Computed values

Crystal	Space group	System	Theory	Remark	Result	experimental value
VPt4Ni3Si4	Pm, No. 6	-	SevenNet-0 (machine-learned potential)	-	VRH shear modulus G 28.32 GPa; E_VRH 80.90 GPa; Poisson's ratio (Voigt–Reuss–Hill average) 0.428; polycrystalline P-wave velocity 4.390 km s⁻¹; S-wave velocity of the polycrystalline material 1.554 km s⁻¹; Debye temperature from elastic constants 222.4 K	-
HfZr2TiN2	Amm2	-	DFT-PBEsol	-	mean density of states in a window of roughly ±0.2 eV centred on EF 0.507 states/eV per atom	-
Rb2UO4	I4/mmm, No. 139	-	revTPSS	-	heat of formation -2.61 eV/atom	formation enthalpy -452 kcal/mol (298 K, solution-reaction calorimetry)
Ti3Ta2NbGe4	Amm2, No. 38	-	DFT (r2SCAN)	-	mean density of states in a window of roughly ±0.2 eV centred on EF 0.335 states/eV per atom	-
Ti2N2O	Cmc2_1, No. 36	-	DFT-PBEsol	-	VRH shear modulus G 28.01 GPa; E_VRH 77.10 GPa; Poisson's ratio (Voigt–Reuss–Hill average) 0.377; polycrystalline P-wave velocity 7.040 km s⁻¹; S-wave velocity of the polycrystalline material 3.133 km s⁻¹; Debye temperature from elastic constants 415.4 K	-
PNO2F6	C2/m, No. 12	-	HSE06+D3	-	computed Eg^dir 5.753 eV	-
Co2NiPd	P2_1/m, No. 11	-	PET-OMat-S (machine-learned potential)	-	lowest Γ-point phonon frequency excluding acoustic modes (imaginary reported as negative) 72.69 cm^-1	-
Cu2ZnSiSe4	Pmn21	-	rVV10	doubtful: the gap is so narrow that the bands may be crossed or inverted	computed Eg^dir 0.136 eV	smallest direct gap 2.35 eV (wurtz-stannite, 300 K)
Hf2CoNiSi2Ge2	P1	P1 order with 50% unlike pairs	AM05	-	mean density of states in a window of roughly ±0.4 eV centred on EF 0.385 states/eV per atom	-
Hf4AuHgC2	P-6m2, No. 187	-	TM	-	volume per atom 16.5 Å3/atom	-
Hf2NbAl	Cmcm, No. 63	-	PET-OMat-S (machine-learned potential)	-	bulk modulus B0 117 GPa	-
cubic NaTaO3	-	-	BLYP	-	volume per atom 12.8 Å3/atom	volume 12.15 Å³/atom (diffraction)